{"compound": "BaMoO6Se", "space_group": "P2_1/c", "method": "r2SCAN+rVV10", "bulk modulus B [GPa]": 64}
{"compound": "IrO4V", "space_group": "Pnc2", "method": "DFT-r2SCAN", "heat of formation [eV/atom]": -1.76}
{"compound": "CdI2-type FeBr2", "space_group": "P-3m1", "measured": "density 4.636 g/cm³ (298 K), cohesive energy 3.09 eV per atom (heats of formation)", "method": "r2SCAN+rVV10", "theoretical density [g/cc]": 4.79, "formation energy ΔEcp relative to the most competing phases [meV/atom]": -69, "cohesive energy [eV/atom]": 3.33}
{"compound": "NdOs2Si2", "space_group": "I4/mmm", "method": "DFT-PBE", "theoretical density [g/cc]": 11.00, "formation energy ΔEcp relative to the most competing phases [meV/atom]": -77, "D(EF) [per eV per atom]": 0.54}
{"compound": "Cl6CrPd", "space_group": "C2/m", "method": "r2SCAN+U+rVV10", "remark": "the magnetic order is undecided", "net spin moment [Bohr magnetons per atom]": 0.25}
{"compound": "RuSn2", "space_group": "I4/mcm", "method": "DFT-r2SCAN", "theoretical density [g/cc]": 9.57, "formation energy ΔEcp relative to the most competing phases [meV/atom]": 68, "cohesive energy [eV/atom]": 4.37, "D(EF) [per eV per atom]": 0.57}
{"compound": "Co4Li7O12", "space_group": "C2", "method": "r2SCAN+U", "atomic volume [Å³ per atom]": 8.3}
{"compound": "TlOF (thallium(III) oxyfluoride)", "space_group": "Fddd", "method": "DFT-HSE06", "calculated energy gap [eV]": 0.68}
{"compound": "Ba2CoO4", "space_group": "P2_1/c", "method": "r2SCAN+U", "theoretical density [g/cc]": 5.56, "formation energy ΔEcp relative to the most competing phases [meV/atom]": -19}
{"compound": "Cl3GaS4Se2", "space_group": "P-1", "method": "r2SCAN+D4", "theoretical density [g/cc]": 2.77, "formation energy ΔEcp relative to the most competing phases [meV/atom]": 27}
{"compound": "Al4Co2Fe3W", "space_group": "R-3m", "method": "DFT-r2SCAN", "atomic volume [Å³ per atom]": 11.7}
{"compound": "GeO6PbTe", "space_group": "P312", "method": "PBEsol, harmonic", "softest optical mode frequency at q = 0 in GGA-PBEsol (negative if unstable) [cm-1]": 79, "GGA-PBEsol frequency of the top Gamma-point phonon excluding the LO shift [cm-1]": 673, "PBEsol frequency of the softest cell-doubling mode (negative values denote imaginary modes) [cm-1]": 45, "largest imaginary phonon frequency from PBEsol (shown as negative, 0 if none) [cm-1]": 0, "highest phonon frequency calculated with PBEsol [cm-1]": 693, "PBEsol mean phonon frequency ⟨ω⟩ [cm-1]": 363}
{"compound": "Cl2F5Fe2Rb", "space_group": "I4/mmm", "method": "r2SCAN+rVV10", "highest magnetic moment on any atom [μ_B]": 3.86, "magnetisation μ0M [T]": 0.00, "energy gain of the FM state over the most stable alternative spin configuration [meV per magnetic atom]": -121}
{"compound": "Cs3LiPb4", "space_group": "Cmcm", "method": "DFT-r2SCAN", "atomic volume [Å³ per atom]": 47.5}
{"compound": "B2Ru3Th", "space_group": "P6/mmm", "system": "no spin", "method": "DFT-r2SCAN", "heat of formation [eV/atom]": -0.55}
{"compound": "GdRu2", "space_group": "P6_3/mmc", "measured": "formation enthalpy -65.1 kJ/mol (powder, direct synthesis calorimetry)", "method": "DFT-r2SCAN", "heat of formation [eV/atom]": -0.26}
{"compound": "Cl6CrMo", "space_group": "Fdd2", "method": "HSE06+D3", "net spin moment [Bohr magnetons per atom]": 0.75}
{"compound": "F5GaK2", "space_group": "I4mm", "method": "r2SCAN+rVV10", "atomic volume [Å³ per atom]": 16.6}
{"compound": "Fe2NbP2", "space_group": "I4/mmm", "method": "DFT-PBEsol", "calculated energy gap [eV]": 0.00}
{"compound": "KCo2Se2", "space_group": "I4/mmm", "method": "r2SCAN+rVV10", "atomic volume [Å³ per atom]": 20.4}
{"compound": "EuHCl (europium hydride chloride)", "space_group": "P4/nmm", "method": "the Hubbard-I limit (on PBEsol, with multiplets scaled to measurement)", "f-ion valence in the Hubbard-I approximation": 2}
{"compound": "GeIrTi", "space_group": "Pnma", "system": "no spin", "method": "DFT-r2SCAN", "shear modulus [GPa]": 82, "E [GPa]": 216}
{"compound": "MoNbO6Sr2", "space_group": "P2_1/c", "method": "r2SCAN+U", "heat of formation [eV/atom]": -3.03}
{"compound": "CsAgF5", "space_group": "Ima2", "method": "r2SCAN+rVV10", "remark": "the magnetic order is undecided", "highest magnetic moment on any atom [μ_B]": 0.48, "magnetisation μ0M [T]": 0.09, "energy gain of the FM state over the most stable alternative spin configuration [meV per magnetic atom]": 0.0}
{"compound": "AuNiY2", "space_group": "Amm2", "method": "DFT-r2SCAN", "shear modulus [GPa]": 27, "E [GPa]": 72}
{"compound": "CsNaO3Si", "space_group": "Fmmm", "method": "DFT-r2SCAN", "net spin moment [Bohr magnetons per atom]": 0.00}
{"compound": "AsKNi2O6", "space_group": "P312", "method": "r2SCAN+U", "highest magnetic moment on any atom [μ_B]": 1.65, "magnetisation μ0M [T]": 0.00, "energy gain of the FM state over the most stable alternative spin configuration [meV per magnetic atom]": -5}
{"compound": "MnRh2Zn", "space_group": "Fm-3m", "method": "DFT-r2SCAN", "theoretical density [g/cc]": 10.01, "cohesive energy [eV/atom]": 4.36, "D(EF) [per eV per atom]": 0.599}
{"compound": "Ca2Li3Mg", "space_group": "R-3m", "method": "r2SCAN+rVV10", "theoretical density [g/cc]": 1.24, "formation energy ΔEcp relative to the most competing phases [meV/atom]": 1, "cohesive energy [eV/atom]": 1.90, "D(EF) [per eV per atom]": 0.65}
{"compound": "Ba2MgRhSn2", "space_group": "P4/nmm", "method": "DFT-r2SCAN", "shear modulus [GPa]": 8, "E [GPa]": 22}
{"compound": "Cs5Cr2Nb3S10", "space_group": "P-6m2", "method": "r2SCAN+rVV10", "atomic volume [Å³ per atom]": 22.3}
{"compound": "Cr2MnO8W", "space_group": "Imm2", "method": "r2SCAN+U", "highest magnetic moment on any atom [μ_B]": 2.57, "magnetisation μ0M [T]": 0.00, "energy gain of the FM state over the most stable alternative spin configuration [meV per magnetic atom]": -19}